First-principles data

## Zr2VN2 (space group C2/m), (001) surface, 11.0 Å film
DFT (PBEsol) results
mean density of states in a window of roughly ±0.2 eV centred on EF: 0.638 states/eV per atom
spin polarization near the Fermi level: 32.32 %

## hexagonal LaAu2In (space group P63/mmc)
DFT (r2SCAN) results
mean density of states in a window of roughly ±0.2 eV centred on EF: 0.594 states/eV per atom

## orthorhombic NbW3Mo2 (space group Imma), (110) surface, slab thickness = 8.1 Å
hybrid DFT (HSE06) results
mean density of states in a window of roughly ±0.2 eV centred on EF: 0.561 states/eV per atom

## MnNi3 (space group P63/mmc)
PBEsol+SOC results
mean density of states in a window of roughly ±0.2 eV centred on EF: 1.278 states/eV per atom
highest spin moment of any atom: 3.185 Bohr magnetons
highest atom-resolved orbital moment mL in absolute value: 0.031 Bohr magnetons
experiment: MnNi3 (Pm-3m): ordered moment = 3.5 μB (for Mn, neutron diffraction)

## monoclinic MnAu8Cu2 (space group C2/m), (001) surface, slab thickness = 12.1 Å
BEEF-vdW results
mean density of states in a window of roughly ±0.2 eV centred on EF: 0.336 states/eV per atom
spin polarization near the Fermi level: -10.40 %
highest spin moment of any atom: 4.019 Bohr magnetons

## rhombohedral BaAuZnIn (space group R3m), (11-20) surface, slab thickness = 4.5 Å
DFT (r2SCAN) results
mean density of states in a window of roughly ±0.2 eV centred on EF: 0.580 states/eV per atom

## orthorhombic CuTiGe (space group Pnma), (010) surface, slab thickness = 3.8 Å
hybrid DFT (HSE06) results
mean density of states in a window of roughly ±0.2 eV centred on EF: 0.535 states/eV per atom

## cubic Ti2MoPd (space group Fm-3m), (110) surface, slab thickness = 11.0 Å
DFT (PBEsol) results
mean density of states in a window of roughly ±0.2 eV centred on EF: 0.745 states/eV per atom

## hexagonal Co (space group P6/mmm), (0001) surface, slab thickness = 4.0 Å
DFT (r2SCAN) results
mean density of states in a window of roughly ±0.2 eV centred on EF: 1.400 states/eV per atom
spin polarization near the Fermi level: -76.87 %
highest spin moment of any atom: 2.060 Bohr magnetons
μ_orb of the most magnetic element: 0.084 Bohr magnetons

## monoclinic Pd2Au2AgCu2 (space group C2/m)
hybrid DFT (HSE06) results
mean density of states in a window of roughly ±0.2 eV centred on EF: 0.224 states/eV per atom

## rhombohedral Ta5Ni8 (space group R-3m), (10-11) surface, slab thickness = 8.1 Å
DFT (r2SCAN) results
mean density of states in a window of roughly ±0.2 eV centred on EF: 1.004 states/eV per atom

## monoclinic Pd6AuSb2 (space group C2/m)
DFT (r2SCAN) results
mean density of states in a window of roughly ±0.2 eV centred on EF: 0.414 states/eV per atom

## orthorhombic Ru3Ga2Al (space group Cmmm), (100) surface, slab thickness = 8.4 Å
r²SCAN+SOC results
mean density of states in a window of roughly ±0.2 eV centred on EF: 0.942 states/eV per atom

## rhombohedral CoPt2Cu (space group R3m)
DFT (PBEsol) results
mean density of states in a window of roughly ±0.2 eV centred on EF: 0.829 states/eV per atom
mean Fermi speed: 4.176 10⁵ m/s
spin polarization near the Fermi level: -48.91 %
Hill-averaged shear modulus GH: 96.54 GPa
isotropic Young's modulus in the Voigt–Reuss–Hill (VRH) scheme: 255.1 GPa
elastic stiffness constant C11: 432.6 GPa

## Hf2Zn3 (space group Cmcm), (001) surface, 8.4 Å film
hybrid DFT (HSE06) results
mean density of states in a window of roughly ±0.2 eV centred on EF: 0.791 states/eV per atom

## L10 FeNi (space group P4/mmm)
PBEsol+SOC results
mean density of states in a window of roughly ±0.2 eV centred on EF: 0.646 states/eV per atom
highest spin moment of any atom: 2.559 Bohr magnetons
highest atom-resolved orbital moment mL in absolute value: 0.052 Bohr magnetons
experiment: Fe0.5Ni0.5 (alloy, Fm-3m): ordered moment = 2.6 μB (for Fe, neutron diffraction and magnetometry)